With rSCAN, we obtain for Hf2SnGeO8 (Cmmm) a V/N of 11.5 Å³/atom. In the lab, Al2Ca (Fd-3m) shows a volume of 21.49 Å³/atom (diffraction). With DFT-LDA, we obtain for MgCu2-type Al2Ca a V/N of 20.2 Å³/atom. Calculations on AgYCaSrSe4 (P2/m) with GGA-PBEsol yield a V/N of 25.3 Å³/atom. With HSE06 hybrid DFT, we obtain for Ca2AuCuP2 (P-6m2) (+1% biaxial strain in the (10-10) plane) a V/N of 20.1 Å³/atom.